[r2SCAN+rVV10] cubic Cl6K2Te: formation energy from the elements = -1.51 eV atom⁻¹
[GW (G0W0@r2SCAN)] Y2Cl3 [C2/m], start: r²SCAN: computed VBM–CBM gap = 1.50 eV; vs observed: optical gap 1.14 eV (at room temperature, from optical reflectance, on a pressed powder)
[r2SCAN+rVV10] LaNiO6RuSr [Pc, no. 7]: bulk modulus B0 = 169 GPa
[r2SCAN meta-GGA] IrO4Sr2 [I4/mmm, no. 139]: formation energy from the elements = -2.17 eV atom⁻¹
[diffusion Monte Carlo on cohesion (with LDA's fixed nodes, against r2SCAN)] AsCa4I5 [C2/m, no. 12]: ΔE_coh (DMC − DFT) = 0.00 eV atom⁻¹
[r2SCAN meta-GGA] CaNbO3 [Pnma, no. 62], (210) surface plane: surface energy σ = 1.41 J/m²
[r2SCAN+rVV10] AcNaS2 [R-3m, no. 166]: magnetic moment = 0.00 Bohr magnetons per atom
[HSE06 hybrid DFT] ordered Mg0.5Hg0.5SnAs2 [I-4, no. 82]: computed smallest direct gap = 0.46 eV
[r2SCAN+rVV10] CClLa2 [R-3m, no. 166]: formation energy from the elements = -1.30 eV atom⁻¹
[r2SCAN meta-GGA] GaO3Sc [P6_3cm, no. 185]: formation energy from the elements = -2.97 eV atom⁻¹
[r2SCAN meta-GGA] chalcopyrite-ordered GaSb0.5As0.5: magnetic moment = 0.00 Bohr magnetons per atom
[PBEsol+DMFT at 600 K with a fixed double counting, paramagnetic] Ti2GaN [P63/mmc]: energy gap from paramagnetic DMFT = 0.0 eV, DMFT mass enhancement = 1.17, γ_DMFT per f.u. = 5.0 mJ/(mol K²), largest DMFT instantaneous local moment m_inst along the spin quantisation axis = 1.55 μ_B, maximum persistent local moment μ_loc (one Cartesian component, paramagnetic DMFT) = 0.10 μ_B